Computed values

MACE-MPA-0 (machine-learned potential) predicts that PTaO4 [Cmmm, No. 65] has a volume per atom of 10.3 Å3/atom.

DFT-PBE gives Sc2InN3 [P-3m1] (at 1.5 GPa) a volume per atom of 11.9 Å3/atom.

GFN1-xTB (tight binding) gives Ga4NPAs2 [R3m, No. 160] a volume per atom of 20.9 Å3/atom.

DFT-PBE gives Ti4C3N [R-3m, No. 166] (-0.75% biaxial strain parallel to (0001)) a volume per atom of 9.9 Å3/atom.

DFT (LDA) gives SnMgO2 [P4mm, No. 99] (4 GPa) a volume per atom of 14.7 Å3/atom.

PET-OMat-S (machine-learned potential) predicts that Fe2Ni [P-3m1, No. 164] has a volume per atom of 11.4 Å3/atom.

DFT-PBEsol predicts that K2MoAgBr6 [Fm-3m, No. 225] has a volume per atom of 30.1 Å3/atom.

MACE-MPA-0 (machine-learned potential) gives NaBiS2 (sodium bismuth disulfide) [I41/amd, No. 141] a volume per atom of 24.0 Å3/atom.

Experiment gives Bi (R-3m) a volume of 35.39 Å³/atom (diffraction). MACE-MPA-0 (machine-learned potential) predicts that rhombohedral elemental bismuth has a volume per atom of 37.0 Å3/atom.

Measurements on TiOs (Pm-3m) find a volume of 14.61 Å³/atom (diffraction). CHGNet 0.3.0 (machine-learned potential) gives B2 TiOs [Pm-3m] a volume per atom of 14.9 Å3/atom.

DFT-PBE gives FeIr2Ni [P-6m2, No. 187] a volume per atom of 13.0 Å3/atom.

DFT-PBEsol predicts that Si5C3Ge2 [Cm, No. 8] (uniaxial strain ε = +3.6% along [001]) has a volume per atom of 14.0 Å3/atom.

In the lab, Co2Si (Pnma) at ambient pressure shows a volume of 10.89 Å³/atom (diffraction). MACE-MPA-0 (machine-learned potential) predicts that Co2Si (dicobalt silicide) [P63/mmc, No. 194] (10 GPa) has a volume per atom of 10.4 Å3/atom.

PBE+D3(BJ) gives In8Te3Se3S2 [Pm, No. 6] a volume per atom of 30.8 Å3/atom.

PET-MAD-S 1.6+D3(BJ) (machine-learned potential) gives AlBN2 [Imm2, No. 44] a volume per atom of 9.9 Å3/atom.

Measurements on VN (Fm-3m) find a volume of 8.77 Å³/atom (diffraction). PET-OMAD-S (machine-learned potential) predicts that WC-type vanadium(III) nitride [P-6m2, No. 187] has a volume per atom of 8.3 Å3/atom.